Calculated properties

We ran HSE06@PBE on hexagonal GaInSe2 (P63mc) and found that its theoretical Eg (direct) is 1.059 eV.
When a sheet of rhombohedral Sb2Te3 (antimony telluride) (R-3m) (3-layer stack) is calculated with hybrid DFT (HSE06), the theoretical Eg (direct) is 0.414 eV.
We ran HSE06@PBE on scheelite-type zirconium silicate(001) surface (d_slab = 10.5 Å) and found that its theoretical Eg (direct) is 6.370 eV.
In the lab, bulk KO3Cl (P21/m) shows a band gap of 8.0 eV (reflection and photoemission yield spectra). We ran HSE06@PBE on monoclinic KO3Cl(010) surface (P21/m) (d_slab = 14.0 Å) and found that its theoretical Eg (direct) is 6.958 eV.